Calculated properties

| Formula | Symmetry | Case | observed | Theory | Remark | Result |
|---|---|---|---|---|---|---|
| Li2TiMoO6 | No. 148 | same cell size and shape as Li2ZrMoO6 | - | GGA-PBE | - | theoretical band gap 1.53 eV |
| SiGe5N8 | Pm | +1% biaxial strain in the (001) plane | - | DFT-LDA | - | electron effective mass m* 0.30 m0 |
| zinc-blende GaN | F-43m | +2.4% biaxial strain in the (001) plane, other dimensions held | - | PBE+D3(BJ)-ATM | - | minimum optical phonon frequency ω_min at the Γ point (imaginary modes negative) 490.3 cm⁻¹ |
| CdB2TiO6 | No. 148 | - | - | GGA-PBEsol | - | reciprocal of the direction-averaged inverse hole effective mass 1.082 m0 |
| Mg4ZrGeO8 | No. 12 | - | - | GGA-PBEsol | - | volume 11.1 Å^3/atom |
| FeBr3 (iron(III) bromide) | No. 148 | (0001) in-plane biaxial strain of +2.4% | unstrained FeBr3 (R-3): ordered moment = 4.9 μB (single crystal, for Fe, 4.8 K, single-crystal neutron diffraction) | r²SCAN+rVV10 | - | maximum atom-resolved spin moment 3.914 Bohr magnetons; total energy per atom referenced to zero strain 5.840 meV atom⁻¹; avg. in-plane stress (+ = tension) 1.397 GPa |
| La2PbTiO6 | R-3 | - | - | r²SCAN+rVV10 | without LO-TO splitting | maximum zone-center phonon frequency (no LO-TO splitting) 661 cm⁻¹ |
| RuFe3Pb4 | R3 | - | - | DFT-LDA | - | magnetic moment 0.84 μB/atom |
| AlAsO4 | I-4 | -0.8% biaxial strain in the (001) plane | - | r²SCAN | - | theoretical smallest valence-to-conduction band gap at the same k-point 5.107 eV |
| ordered Hf0.6Ti0.4O2 | No. 139 | - | - | rSCAN | - | electron effective mass m* 2.14 m0 |
| InB3N4 | No. 44 | 3 GPa | - | rVV10 | - | density of states within about 0.2 eV of the Fermi energy 0.090 states/eV per atom |
| KLiSO4 | P63 | - | - | GGA-PBE | - | theoretical band gap 5.35 eV |
| anti-K2NiF4-type Sr4P2O | - | (001) in-plane biaxial strain of +4.5% | - | GGA-PBE | doubtful | total energy per atom referenced to zero strain 32.97 meV atom⁻¹ |
| Pb2CoZnS4 | P4/mmm | at 2 GPa | - | GGA-PBEsol | - | density of states within about 0.2 eV of the Fermi energy 0.567 states/eV per atom; spin polarisation near the Fermi level -71.97 %; maximum atom-resolved spin moment 1.295 Bohr magnetons |
| AsTaF8 | Cmmm | on the lattice of SbTaF8 | - | HSE06@PBE | - | theoretical smallest valence-to-conduction band gap at the same k-point 4.391 eV |
| alpha-cristobalite GeO2 | P41212 | - | GeO2 (quartz type, P3121): formation enthalpy = -131.7 kcal/mol | GGA-PBE | - | formation energy per atom -1.56 eV atom⁻¹ |
| InGaNAs | No. 160 | - | - | DFT-LDA | - | formation energy per atom 0.08 eV atom⁻¹ |
| WAsI | P-6m2 | - | - | PBE+D3(BJ) | - | density of states within about 0.2 eV of the Fermi energy 0.764 states/eV per atom |
| ordered Hf0.5Ti0.5O2 | No. 119 | 5 GPa | - | r²SCAN | - | theoretical smallest valence-to-conduction band gap at the same k-point 3.022 eV |
| rock-salt AgCl | Fm-3m | +1% biaxial strain in the (001) plane | unstrained AgCl (Fm-3m): volume = 21.33 Å³/atom (diffraction) | DFT-LDA | - | volume 19.4 Å^3/atom |
| Li3N (lithium nitride) | No. 191 | (0001) in-plane biaxial strain of -1% | unstrained Li3N (P6/mmm): band gap = 2.2 eV (300 K) | GW (G0W0 from PBEsol) | - | theoretical band gap 1.90 eV |
| BiSbSTe2 | No. 160 | - | - | DFT-LDA | - | formation energy per atom -0.25 eV atom⁻¹ |
| Y3ScRh4 | No. 229 | - | - | GGA-PBE | - | bulk elastic modulus 115 GPa |
| MgO | Fm-3m | +3% uniaxial strain along [111] | unstrained MgO (magnesia, Fm-3m): band gap = 7.8 eV | B3LYP | - | theoretical smallest valence-to-conduction band gap at the same k-point 6.334 eV |
| cubic BaZrO3 | Pm-3m | - | band gap = 5.1 eV (powder, UV-vis diffuse reflectance) | GW (G0W0 from PBE) | - | theoretical band gap 4.67 eV |
| InAl2P3 | P3m1 | +2% uniaxial strain along [1-100] | - | DFT-LDA | - | theoretical smallest valence-to-conduction band gap at the same k-point 1.810 eV |
| ordered Ge1.5Si1.5N4 | No. 5 | - | - | SevenNet-l3i5 (machine-learned potential) | - | elastic Debye temperature θ_D 764.1 K |
| PtPdGeSi | No. 6 | - | - | DFT-LDA | - | volume 15.1 Å^3/atom |
| ordered WS0.5Se1.5 | - | sheet, +1% in-plane biaxial strain | - | GGA-PBEsol | - | total energy per atom referenced to zero strain 2.918 meV atom⁻¹; mean in-plane 2D stress (positive = tensile) 1.531 N/m |
| NbPtS4 | P2/m | - | - | PBE+D3(BJ) | - | ρ_calc 6.131 g/cm3; ⟨d_NN⟩ 2.425 Å; unit-cell parameter a 5.416 Å; cell length b 3.495 Å; lattice parameter c 5.957 Å; conventional-cell β 90.80 deg |
| Cs3CuF5 | P4/mbm | - | - | GGA-PBE | - | formation energy per atom -2.34 eV atom⁻¹ |
| NbMnCoAl | No. 216 | (001) in-plane biaxial strain of -1% | - | GGA-PBEsol | - | minimum optical phonon frequency ω_min at the Γ point (imaginary modes negative) 222.3 cm⁻¹ |